ordered K0.5Rb0.5Au [Fm-3m] / DFT-PBE (remark: without LO-TO splitting) / highest zone-center phonon frequency: 93 cm⁻¹
MgLaScO4 [I4mm] / CHGNet 0.3.0 (machine-learned potential) (remark: without LO-TO splitting) / highest zone-center phonon frequency: 768 cm⁻¹
SnSi9 [I-4m2], +0.5% uniaxial strain along [001] / DFT-PBEsol (remark: without LO-TO splitting) / highest zone-center phonon frequency: 490 cm⁻¹
Li8PbO6 [R-3] / DFT-PBE (remark: without LO-TO splitting) / highest zone-center phonon frequency: 591 cm⁻¹
lithium disulfide (LiS) [P63/mmc] / DFT-PBEsol (remark: without LO-TO splitting) / highest zone-center phonon frequency: 454 cm⁻¹
ordered Sn0.5Si0.5O2 [P2] / MACE-MPA-0 (machine-learned potential) (remark: without LO-TO splitting) / highest zone-center phonon frequency: 1002 cm⁻¹
B20 cobalt monosilicide, (001)-plane biaxial strain: +1% / DFT-PBE (remark: without LO-TO splitting) / highest zone-center phonon frequency: 418 cm⁻¹ [measured: unstrained CoSi (B20 cubic, P213): highest zone-centre phonon = 423.4 cm⁻¹ (single crystal, 40 K, inelastic neutron scattering)]
zinc blende Si0.5Ge0.5 / DFT (LDA) (remark: without LO-TO splitting) / highest zone-center phonon frequency: 412 cm⁻¹ [measured: Si0.5Ge0.5 (diamond-type random alloy, Fd-3m): highest zone-centre phonon = 490 cm⁻¹ (film, 300 K, Raman scattering)]
CuCrS2 [R3m], +3% biaxial strain in the (0001) plane, other dimensions held / PET-OMat-S (machine-learned potential) (remark: without LO-TO splitting) / highest zone-center phonon frequency: 367 cm⁻¹
KScHf2O6 [P4/mmm] / DFT-PBEsol (remark: without LO-TO splitting) / highest zone-center phonon frequency: 863 cm⁻¹
rutile tin dioxide [P42/mnm], (001)-plane biaxial strain: -1.5% / PW91 (remark: without LO-TO splitting) / highest zone-center phonon frequency: 725 cm⁻¹ [measured: unstrained SnO2 (rutile, P42/mnm): highest zone-centre phonon = 779.2 cm⁻¹ (powder, Raman)]
lanthanum oxyselenide (La2O2Se) [P-3m1] / DFT-PBEsol (remark: without LO-TO splitting) / highest zone-center phonon frequency: 387 cm⁻¹
Al7P6As [R3m] / GFN1-xTB (tight binding) (remark: without LO-TO splitting) / highest zone-center phonon frequency: 431 cm⁻¹
galena (lead sulfide) [Fm-3m] / DFT-PBE (remark: without LO-TO splitting) / highest zone-center phonon frequency: 58 cm⁻¹ [measured: highest zone-centre phonon = 65 cm⁻¹ (at 300 K)]
ordered Al0.75In0.25P [P-43m], -0.5% strain applied along the [001] axis / DFT-PBEsol (remark: without LO-TO splitting) / highest zone-center phonon frequency: 425 cm⁻¹
Mn3Ni3AsP2 [P-6] / SevenNet-l3i5 (machine-learned potential) (remark: not the ground state; without LO-TO splitting) / highest zone-center phonon frequency: 397 cm⁻¹
ZrW3N4 [C2/m] / DFT-PBEsol (remark: without LO-TO splitting) / highest zone-center phonon frequency: 646 cm⁻¹
gallium(II) sulfide (GaS), 2D form / CHGNet 0.3.0 (machine-learned potential) (remark: without LO-TO splitting) / highest zone-center phonon frequency: 260 cm⁻¹
ordered InP0.5As0.5 [P-4m2], 0.5 GPa / PET-OMAD-S (machine-learned potential) (remark: without LO-TO splitting) / highest zone-center phonon frequency: 301 cm⁻¹
RuCo2Ni [P4/mmm] / MACE-MPA-0 (machine-learned potential) (remark: without LO-TO splitting) / highest zone-center phonon frequency: 211 cm⁻¹
Rb2K2Se3S3 [Cm] / PET-MAD-S 1.6 (machine-learned potential) (remark: without LO-TO splitting) / highest zone-center phonon frequency: 440 cm⁻¹
MoSTe [R3m], (0001)-plane biaxial strain: +2.4% / PBE+D3(BJ) (remark: without LO-TO splitting) / highest zone-center phonon frequency: 399 cm⁻¹
ordered Ge0.625Si0.375 [P3m1], (0001)-plane biaxial strain: +1.5% / DFT-r2SCAN (remark: without LO-TO splitting) / highest zone-center phonon frequency: 405 cm⁻¹
titanium orthosilicate (TiSiO4) [F-43m], +1.2% shear, axes [110] and [001] / PET-MAD-S 1.6 (machine-learned potential) (remark: without LO-TO splitting) / highest zone-center phonon frequency: 1057 cm⁻¹
WTeO6 [R-3] / DFT-PBE (remark: without LO-TO splitting) / highest zone-center phonon frequency: 922 cm⁻¹
ilmenite-type ZnSiO3 [R-3] / DFT-PBEsol (remark: without LO-TO splitting) / highest zone-center phonon frequency: 767 cm⁻¹
TaReMoP3 [Amm2] / PET-OMat-S (machine-learned potential) (remark: without LO-TO splitting) / highest zone-center phonon frequency: 426 cm⁻¹
ordered SnS0.6Se1.4 [Cm] / PET-OMat-S+D3(BJ) (machine-learned potential) (remark: without LO-TO splitting) / highest zone-center phonon frequency: 296 cm⁻¹
Y2SiGeO7 [Cm] / MACE-MPA-0+D3(BJ) (machine-learned potential) (remark: without LO-TO splitting) / highest zone-center phonon frequency: 969 cm⁻¹
BaAl2NbO6 [R32] / MACE-MPA-0 (machine-learned potential) (remark: without LO-TO splitting) / highest zone-center phonon frequency: 768 cm⁻¹
BiGa [Fm-3m] / PET-OMAD-S (machine-learned potential) (remark: without LO-TO splitting) / highest zone-center phonon frequency: 109 cm⁻¹
SnS2 [Fd-3m], +0.5% biaxial strain in the (001) plane / DFT-PBE (remark: without LO-TO splitting) / highest zone-center phonon frequency: 303 cm⁻¹ [measured: unstrained SnS2 (P-3m1): highest zone-centre phonon = 339 cm⁻¹ (single crystal, room-temperature far-infrared reflectivity)]